Computed values

Calculations on a nanosheet of TiTaS$_2$Te$_2$ (under an in-plane biaxial strain of +2%) with PBEsol yield a theoretical VBM–CBM gap of 0.00 eV.
Calculations on GeHfCSn (R3m) (at 2 GPa) with PET-OMat-S (machine-learned potential) yield a volume per atom of 20.6 Å^3/atom.
Calculations on β-GaSe (P63/mmc) with HSE06 yield a theoretical E$_g$^dir of 1.748 eV. As measured, it has a smallest direct gap of 1.97 eV (powder, diffuse reflectance).
Calculations on TiCrCSi (R3m) (under uniaxial strain of -4.5% in the [0001] direction) with r2SCAN yield a volume per atom of 11.7 Å^3/atom.
Calculations on Ta$_2$Nb$_2$VN$_5$ (C2/m) (external pressure of 9 GPa) with PBEsol yield a density of electronic states g(E) within roughly 0.2 eV on either side of the Fermi level of 0.451 states/eV per atom.
Calculations on La$_2$TaSbO$_8$ (Cm) (ε$_{biax}$ = +2% in the (010) plane) with r2SCAN (remark: doubtful: it includes the strain energy of another functional's geometry) yield a strain energy E$_s$ of 4.308 meV atom⁻¹.
With PET-OMAD-S (machine-learned potential), we obtain for L12 Pd3Pt (Pm-3m) a volume per atom of 14.6 Å^3/atom.
Calculations on ZnCd$_3$O$_4$ (P-43m) (under uniaxial strain of +1.5% in the [001] direction) with MACE-MPA-0 (machine-learned potential) yield a strain energy E$_s$ of 0.329 meV atom⁻¹ and an applied uniaxial stress (σ > 0 for tension) of 0.463 GPa.
With PBEsol, we obtain for Sr$_3$MgFe$_2$O$_6$ (P4/mmm) a crystal density of 5.202 g/cc, a mean nearest-neighbour distance of 2.112 angstrom, an a of 3.919 angstrom, a unit-cell parameter c of 10.29 angstrom and an average nearest-neighbor distance at the 4-coordinate Mg site of 1.960 angstrom.
Calculations on Zr5TiN6 (Pmmm) (-1% biaxial strain in the (001) plane) with PET-OMat-S (machine-learned potential) yield a strain energy E$_s$ of 3.299 meV atom⁻¹ and an average of the two in-plane principal stresses (tension taken as positive) of -4.559 GPa.
Calculations on Yb2SO (P4/mmm) (-1% biaxial strain in the (001) plane) with MACE-MPA-0+D3(BJ) (machine-learned potential) yield a volume per atom of 17.1 Å^3/atom.
Calculations on In$_2$Ga$_2$AlSb$_5$ (R3m) (ε$_{biax}$ = -0.75% in the (0001) plane) with MACE-MPA-0+D3(BJ) (machine-learned potential) yield a lowest Γ-point phonon frequency excluding acoustic modes (imaginary reported as negative) of 25.97 cm⁻¹.